Crystal & Symmetry & System & Functional & Remark & Volume per atom [A^3/atom] & measured \\
\hline
ordered Mg0.6Zn0.4O & R-3m, rhombohedral & - & PBE & - & 9.8 & - \\
TiSiC2 & P3m1, trigonal & - & PET-OMat-S (machine-learned potential) & - & 11.9 & - \\
NbWCN & Pmm2, orthorhombic & - & PBE & - & 10.8 & - \\
KMnP & P4/nmm, tetragonal & +3% biaxial strain parallel to (001) & PBE & not the ground state & 26.7 & unstrained KMnP (P4/nmm): volume 23.36 Å³/atom (diffraction) \\
TaTiSi2 & Cmmm, orthorhombic & - & PET-OMAD-S (machine-learned potential) & - & 15.0 & - \\
Sc2Ta2Al3GaSi4 & C2, monoclinic & -3% biaxial strain parallel to (001) & PBE & - & 15.9 & - \\
FeNi2ReO6 & R3 & - & PBE+U & - & 10.6 & - \\
Nb2RuCo3 & P63/mmc, hexagonal & - & PBEsol & - & 12.9 & - \\
berlinite aluminum phosphate & - & under 10 GPa pressure & PBE & - & 11.1 & AlPO4 (P3121) at ambient pressure: volume 12.86 Å³/atom (diffraction) \\
SnSi3O8 & C2/m & -1% biaxial strain in the (010) plane & rigid-ion Morse (force field) & - & 9.1 & - \\
B4NPSb2 & R3m & - & MACE-MPA-0 (machine-learned potential) & - & 13.5 & - \\
Sn2Ge2Se3Te & Pm, monoclinic & - & LDA & - & 24.6 & - \\